Simulation summary

## o-LiBH$_{4}$
RPBE results
remark: it relaxed far from the starting structure
calculated smallest direct band-gap energy E$_{g}$,dir: 6.75 eV

## TlPbI$_{3}$ [Cmcm, orthorhombic]
PBE0 results
ΔH$_{f}$: -0.8 eV atom⁻¹

## ErPt$_{3}$ [Pm$\bar{3}$m, cubic]
rVV10 results
mean atomic volume: 18 Å3/atom
experiment: volume = 16.63 Å³/atom (diffraction)

## CeSn$_{3}$ [Pm$\bar{3}$m, cubic]
optB86b-vdW results
ΔH$_{f}$: -0.6 eV atom⁻¹
experiment: formation enthalpy = -234 kJ/mol (give or take 0.021, by direct calorimetry)

## GaN, on the r2SCAN structure
G0W0@HSE06 results
calculated energy band gap: 3.8 eV
experiment: band gap = 3.4 eV (wurtzite, at Γ)

## LiH [Fm$\bar{3}$m, cubic]
revPBE results
ΔH$_{f}$: -0.4 eV atom⁻¹
experiment: formation enthalpy = -90.54 kJ/mol, or -0.4692 eV/atom (298.15 K)

## orthoferrite TmFeO$_{3}$
LDA results
ΔH$_{f}$: -2.8 eV atom⁻¹

## orthorhombic NaBF$_{4}$
r²SCANh results
calculated smallest direct band-gap energy E$_{g}$,dir: 10.50 eV

## elpasolite Cs$_{2}$AgBiCl$_{6}$
r2SCAN results
aggregate shear modulus: 10.4 GPa
E (polycrystalline average): 27.7 GPa
Poisson's ratio of a randomly oriented polycrystal: 0.335
elastic stiffness c11: 45.6 GPa
elastic stiffness c12: 19.2 GPa
elastic stiffness c13: 19.2 GPa
experiment: C11 = 42.8 GPa (single crystal, 293 K, Brillouin light scattering), C12 = 21.2 GPa (single crystal, 293 K, Brillouin light scattering)

## PtSe2 [P-3m1]
revPBE results
remark: it relaxed far from the starting structure
ΔH$_{f}$: -0.4 eV atom⁻¹

## α-CsCl [Pm$\bar{3}$m, cubic]
PBE0 results
elastic stiffness c33: 34.6 GPa
elastic stiffness c44: 6.1 GPa
elastic stiffness c66: 6.1 GPa
experiment: C44 = 8.04 GPa (CsCl type, single crystal, 298 K)

## NaCl-type KH
PBE results
unit-cell parameter a: 5.694 Å
experiment: a = 5.708 Å (fcc)